Calculated properties

Task: estimate the r²SCAN+rVV10 result for Y<sub>7</sub>CaSi<sub>8</sub>Te<sub>24</sub> in P312, trigonal.
Answer: density ρ 4.98 g/cm3, energy above the convex hull of competing phases 28 meV per atom, E<sub>coh</sub> 4.15 eV atom⁻¹ and DOS at E<sub>F</sub> 0.31 per eV per atom

Task: estimate the DD-RSH-CAM with spin-orbit coupling result for Ba3SrAg8Si4S16 in P-42m.
Answer: calculated E<sub>gap</sub> 2.51 eV

Task: estimate the PET-MAD result for the (102) surface of BaLa2MnO5 in I4/mcm.
Answer: adsorption energy of intact H<sub>2</sub> from a machine-learned potential, with geometries optimized by the same potential -0.09 eV

Q: What does r²SCAN+rVV10 give for SnZn<sub>19</sub>Te<sub>20</sub> in P-4, tetragonal (non-spin-polarized)?
A: The density ρ is 5.62 g/cm3 and the E<sub>coh</sub> is 2.60 eV atom⁻¹.

Task: estimate the RPBE result for Ni<sub>13</sub>Ta<sub>3</sub>Ti<sub>2</sub>Te<sub>2</sub> (001) in P-4m2, tetragonal (remark: on (001), nearest to Ni).
Answer: RPBE dissociative adsorption energy of H<sub>2</sub> (adjacent fragments) 0.34 eV

Q: What does r²SCAN+rVV10 give for Sn<sub>15</sub>GaCd<sub>7</sub>MoMg<sub>8</sub>As<sub>32</sub> in P1, triclinic?
A: The bulk modulus is 57 GPa.

Task: estimate the r²SCAN result for Nb<sub>8</sub>Sn<sub>3</sub>SrO<sub>24</sub> in P1, triclinic.
Answer: bulk modulus 108 GPa

Q: What does r²SCAN give for AuNb<sub>3</sub> in P4/mmm, tetragonal?
A: The mean atomic volume is 17.8 Å3/atom.
When AuNb3 (Pm-3n) is measured, the volume is 17.66 Å³/atom (diffraction).

Task: estimate the r²SCAN result for CdGeS<sub>2</sub>O<sub>8</sub> in C2/m, monoclinic.
Answer: ΔH<sub>f</sub> -1.38 eV atom⁻¹

Q: What does r²SCAN+rVV10 give for Cs7K2Ag3As2I6 in R-3m?
A: The calculated E<sub>gap</sub> is 1.84 eV.

Task: estimate the r²SCAN result for HfTi2SiC2 in P63/mmc.
Answer: mean atomic volume 12.9 Å3/atom

Q: What does r²SCAN give for titanium(IV) nitride in P-3m1, trigonal?
A: The density ρ is 4.97 g/cm3, the E<sub>coh</sub> is 6.24 eV atom⁻¹ and the DOS at E<sub>F</sub> is 0.322 per eV per atom.

Task: estimate the r²SCAN result for In<sub>7</sub>HgCu<sub>7</sub>BaO<sub>16</sub> (120) in C2/m, monoclinic.
Answer: surface energy per unit area 0.67 J/m^2

Q: What does r²SCAN give for Sc<sub>3</sub>As<sub>2</sub>S (103) in Immm, orthorhombic?
A: The E<sub>vac</sub> − E<sub>F</sub> is 3.44 eV.

Task: estimate the GGA-PBEsol result for Ti2ReBe in Pmma.
Answer: bulk modulus 170 GPa

Task: estimate the r²SCAN result for NbInO<sub>3</sub> in R-3, rhombohedral.
Answer: modulus of elasticity in shear 18 GPa and modulus of elasticity in tension 44 GPa

Q: What does r²SCAN give for Cu<sub>8</sub>ThY<sub>3</sub> (010) in Pmm2, orthorhombic?
A: The surface energy per unit area is 1.35 J/m^2.

Q: What does r²SCAN give for FeMn<sub>2</sub>Ge<sub>3</sub> in Cmmm, orthorhombic?
A: The density ρ is 7.14 g/cm3, the energy above the convex hull of competing phases is 54 meV per atom, the E<sub>coh</sub> is 3.87 eV atom⁻¹ and the DOS at E<sub>F</sub> is 0.38 per eV per atom.

Task: estimate the RPBE result for the (10-10) surface of PtAg3 in P63/mmc.
Answer: RPBE adsorption energy of O 2.00 eV, RPBE-calculated adsorption energy E<sub>ads</sub> for OH 0.86 eV and RPBE ΔΔE_ads (O − OH) 1.14 eV

Task: estimate the LDA result for Nb<sub>21</sub>Sc<sub>6</sub>C<sub>26</sub> in Fm-3m, cubic.
Answer: ΔH<sub>f</sub> -0.70 eV atom⁻¹

Task: estimate the r²SCAN result for LaI<sub>2</sub>Cl in I4/m, tetragonal.
Answer: bulk modulus 21 GPa

Q: What does r²SCAN+rVV10 give for ordered Na<sub>1.5</sub>Li<sub>1.5</sub>Sb (0001) in P-3m1, trigonal?
A: The ionisation energy is 2.46 eV.

Q: What does r²SCAN give for Ru<sub>22</sub>H<sub>3</sub> in P2<sub>1</sub>/m, monoclinic?
A: The density ρ is 11.96 g/cm3, the energy above the convex hull of competing phases is 71 meV per atom, the E<sub>coh</sub> is 5.74 eV atom⁻¹ and the DOS at E<sub>F</sub> is 0.75 per eV per atom.

Q: What does r²SCAN give for Ni<sub>16</sub>Nb<sub>6</sub>Ge<sub>3</sub>As<sub>4</sub> (0001) in R-3m, rhombohedral (non-spin-polarized)?
A: The surface energy per unit area is 1.85 J/m^2.